First-principles data

tetragonal GaLiO2 [P4/mmm], -0.8% uniaxial deformation along [001]; SevenNet-l3i5+D3(BJ) (machine-learned potential); volume: 8.4 Å³ per atom [observed: unstrained GaLiO2 (Pna21): volume 10.75 Å³/atom (diffraction)]
orthorhombic WVN2 [Pmm2], -1.6% uniaxial deformation along [001]; PBE+rVV10L; volume: 9.4 Å³ per atom
ceria (CeO2) [Fm-3m], (001) in-plane biaxial strain of -1%; PBE+D3; volume: 13.3 Å³ per atom [observed: unstrained CeO2 (Fm-3m): volume 13.18 Å³/atom (298 K, diffraction)]
hexagonal NiRhCo2P2 [P-62m], -1% uniaxial deformation along [0001]; PBE; volume: 11.6 Å³ per atom
rhombohedral SnMn2NiO6 [R3]; PBE (remark: not the ground state); volume: 10.9 Å³ per atom
trigonal NiPtRu2 [P3m1]; WC; volume: 13.3 Å³ per atom
perovskite AlTi3N, -3% uniaxial deformation along [110]; RPBE; volume: 14.3 Å³ per atom
orthorhombic Ti3ZrSr4O12 [Pmmm], (010) in-plane biaxial strain of +1%; rigid-ion Morse (force field); volume: 12.8 Å³ per atom
orthorhombic TiZrSi4 [Pmmn]; LDA; volume: 14.9 Å³ per atom
orthorhombic AlGaN2 [Pmn2_1]; PBE; volume: 11.2 Å³ per atom
monoclinic Al6P4SbAs [Pm]; GFN1-xTB (tight binding); volume: 21.9 Å³ per atom
trigonal CdMgNF [P3m1], external pressure of 6 GPa; PBE+D3(BJ); volume: 14.3 Å³ per atom
GaNbS4 [P2/m]; PBE+D3(BJ); volume: 19.4 Å³ per atom
Ge2SiC [Cm], +4.5% uniaxial strain along [001]; r2SCAN; volume: 16.4 Å³ per atom
trigonal PdTe2 [P-3m1], (0001) in-plane biaxial strain of -3%; r2SCAN; volume: 24.4 Å³ per atom [observed: unstrained PdTe2 (P-3m1): volume 23.90 Å³/atom (113 K, diffraction)]
tetragonal BaTiO3 [P4mm]; PBEsol; volume: 12.7 Å³ per atom [observed: volume 12.85 Å³/atom (diffraction)]